First-principles data

1. intermetallic BaCaZnBi2 in Cmc21, no. 36, +0.5% biaxial strain parallel to (001): DFT (PBEsol) lowest zone-center optical phonon frequency (negative if imaginary) 39.56 cm⁻¹
2. NaLiCdSnS3Se in P1: PBEsol+D3 mean atomic volume 24 Å³/atom
3. Co4N in Pm-3m, +2% uniaxial strain along [111], other dimensions held: rSCAN density of states within about 0.2 eV of the Fermi energy 0.905 states/eV per atom, DOS spin polarization near EF -78.32 %, largest on-site spin moment 2.085 μB; vs experiment: Co4N (Pm-3m): ordered moment = 1.43 μB (film, for Co, 300 K, XMCD)
4. Ca2ThTe4 (calcium thorium telluride) in Cmmm, no. 65: SevenNet-0 (machine-learned potential) mean atomic volume 37 Å³/atom
5. PbBaSO6 in P312, no. 149: DFT (PBEsol) lowest zone-center optical phonon frequency (negative if imaginary) 69.47 cm⁻¹, mean high-frequency relative permittivity 4.355, long-wavelength index of refraction (isotropic average) 2.087, birefringence (ne − no) -0.386
6. Al3GaO6 in Pc, -1% uniaxial strain along [010]: DFT (r2SCAN) (remark: without LO-TO splitting) highest optical phonon frequency at Γ 809 cm⁻¹
7. intermetallic Sc2HfAu in P4/mmm, no. 123: vdW-DF-cx lowest zone-center optical phonon frequency (negative if imaginary) 81.26 cm⁻¹
8. intermetallic TiMo2Ru3 in P4/mmm, no. 123: PET-OMAD-S (machine-learned potential) mean atomic volume 14 Å³/atom
9. CuAcSO6 in P312, no. 149: r2SCAN+rVV10 (remark: doubtful) reciprocal of the direction-averaged inverse hole effective mass 5.856 m₀
10. Si-III, under 8 GPa: modified Tersoff (force field) (remark: without LO-TO splitting) highest optical phonon frequency at Γ 587 cm⁻¹; vs experiment: Si (diamond cubic, Fd-3m) at ambient pressure: highest zone-centre phonon = 520 cm⁻¹ (single crystal, micro-Raman)
11. Ti3WCN in Amm2, no. 38: DFT (PBEsol) computed energy gap 0.0 eV
12. intermetallic NiAu2Zn in I-4m2, no. 119: MACE-MPA-0 (machine-learned potential) lowest zone-center optical phonon frequency (negative if imaginary) 83.54 cm⁻¹
13. intermetallic ScZrInGa in P4mm, no. 99: SevenNet-l3i5 (machine-learned potential) (remark: doubtful: it relaxed to a cell whose proportions differ from the given one's by over 8%) mean atomic volume 21 Å³/atom
14. Bi2STeCl2 in P3m1, +2% uniaxial strain along [0001]: r2SCAN+D3(BJ) lowest zone-center optical phonon frequency (negative if imaginary) 17.93 cm⁻¹
15. CoTeI in Pmmn, no. 59, under 1 GPa: r2SCAN+rVV10 lowest zone-center optical phonon frequency (negative if imaginary) 54.15 cm⁻¹
16. FrAg3S2 in P-3m1: hybrid DFT (HSE06) computed energy gap 3.0 eV